Simulation summary

r²SCAN run on Ti3W4 (Fmm2), (100) surface, 7.9 Å film finished: mean NN distance = 2.608 Å, height difference between the highest and lowest nuclei in the film = 6.365 Å, shortest nearest-neighbor distance = 2.479 Å
r²SCAN run on Y2RhPd (P4/mmm), Pt atom occupying a Pd lattice site (Pt_Pd), 1 out of 8 finished: DOS within ~0.4 eV of E_F = 0.527 states/eV per atom
r2SCAN+D3(BJ) run on Ta2MoWS8 (Pmm2) finished: crystal density = 6.643 g cm⁻³, mean NN distance = 2.421 Å, a-axis lattice constant = 3.254 Å, unit cell dimension b = 12.22 Å, lattice parameter c = 5.646 Å, average distance between Mo and its 6 nearest neighbours = 2.418 Å
r²SCAN run on Ca2MnO4 (Cmce), neutral Mn vacancy, 28-atom cell, from the pure elements (remark: not the ground state; doubtful: two programs disagree under PBEsol) finished: formation energy = 10.80 eV
optB86b-vdW run on Ta2WMo (Fm-3m) finished: DOS within ~0.4 eV of E_F = 0.743 states/eV per atom
HSE12s run on TaWSe3Te (P3m1), neutral antisite Te on the W sublattice (Te_W) (next to 6 Se), 36-atom host supercell (remark: doubtful: the cells may differ in a second way, such as a distortion that only some of them made, so their differences needn't come from the stated change) finished: DOS within ~0.4 eV of E_F = 0.318 states/eV per atom
HSE run on YScAsSe (R3m) finished: DOS within ~0.4 eV of E_F = 0.410 states/eV per atom
r2SCAN+rVV10 run on Ag3AsO4 (P-43n), Pt atom occupying an Ag lattice site (Pt_Ag), 1 out of 12 finished: DOS within ~0.4 eV of E_F = 0.057 states/eV per atom
vdW-DF3-opt2 run on Sr2PdGe2 (C2/m), (010) face, 8.8 Å thick film finished: E_vac − E_F = 3.27 eV
DFT-LDA run on KTlS (P21/m), (100) face, 5.6 Å thick film (remark: doubtful: it includes the strain energy of another functional's geometry) finished: specific surface energy = 0.25 J/m^2
r²SCAN run on TaTiWMo5 (P42/mmc) finished: formation energy per atom = -0.12 eV/atom
HSE run on Cd4Se3Te (Pm), neutral interstitial H atom (H_i), 32-atom simulation cell, with respect to the elemental phases (remark: doubtful: it includes the strain energy of another functional's geometry) finished: formation energy = 2.22 eV
HSE run on TiMoSi (Pnma), (001) face, 12.0 Å thick film finished: DOS within ~0.2 eV of E_F = 0.510 states/eV per atom
r2SCAN+D3(BJ) run on MgYCuP2 (P3m1), (11-20) face, 8.0 Å thick film finished: E_vac − E_VBM = 3.92 eV
HSE run on IrCo2NiGa4 (R-3m) finished: DOS within ~0.2 eV of E_F = 0.217 states/eV per atom, near-E_F spin polarization = 5.04 %, maximum local spin moment = 1.546 μB
r²SCAN run on MgAg2Cu (Fm-3m), (110) surface, 11.1 Å film finished: DOS within ~0.2 eV of E_F = 0.315 states/eV per atom
PET-OMat-S (machine-learned potential) run on Sc3Ir2Ni (P4/mmm), (101) face, 12.0 Å thick film finished: specific surface energy = 1.85 J/m^2
TASK run on Ga3Al2InSb3As3 (P1) finished: hole conductivity effective mass (directional harmonic mean) = 0.159 m0, median energy of optical transitions = 4.586 eV
GGA-PBEsol run on Cu2C3S3 (P-1), Zn atom occupying a Cu lattice site (Zn_Cu) (site 3 of 3), 1 out of 8 (remark: doubtful: the average over energy may be far from the value at the Fermi level itself, and can even change the other way) finished: DOS within ~0.4 eV of E_F = 0.165 states/eV per atom
HSE12 run on NaF3 (R-3m), (11-20) face, 7.4 Å thick film finished: calculated bandgap energy = 4.83 eV
r²SCAN run on SrCoSeO6 (P312) finished: maximum local spin moment = 0.656 μB
r²SCAN run on Li2YBiTe4 (P2/m), neutral Y monovacancy (V_Y), 32-atom host supercell (remark: doubtful: the moment doesn't fit the electron count, so bands are partly filled on this k-mesh) finished: calculated largest E_g near the Fermi energy = 1.316 eV, calculated occupied-unoccupied gap = 0.000 eV
DFT-LDA run on BaZn2Sb2 (P4/nmm) finished: calculated bandgap energy = 0.00 eV
WC run on SrSnS2 (Pmn21) finished: cell volume per atom = 25.7 Å³ per atom
GAM run on Fe3Co2Ni3 (P4mm), (110) face, 6.9 Å thick film finished: magnetization M = 1.79 μ_B/atom
DFT-LDA run on Pd2Ag7 (P-31m), (10-10) face, 8.5 Å thick film (remark: doubtful) finished: DOS within ~0.2 eV of E_F = 0.395 states/eV per atom
r2SCAN+rVV10 run on MnS2 (P63mc), 2D sheet, 1-layer slab finished: E_vac − E_VBM = 5.96 eV
r²SCAN run on Mg2Sc3Ni2 (Cmmm) finished: cell volume per atom = 19.5 Å³ per atom
TASK run on Sc2Se3 (R-3m), 2D sheet, 3-layer stack finished: E_vac − E_CBM = 4.57 eV
r²SCAN run on SrGa2Si2 (P-3m1) finished: cell volume per atom = 22.4 Å³ per atom
r²SCAN run on post-perovskite MgGeO3 (Cmcm), Te substituting for Ge, 1 in 6 finished: calculated largest E_g near the Fermi energy = 2.153 eV, calculated occupied-unoccupied gap = 2.153 eV [measured: undoped MgGeO3 (Pbca): optical gap = 5.68 eV (polycrystal, 295 K, diffuse reflectance)]
HSEsol run on eta-AuSn4 (Ccce), (010) surface, 11.8 Å film (remark: doubtful: it includes the strain energy of another functional's geometry) finished: specific surface energy = 0.45 J/m^2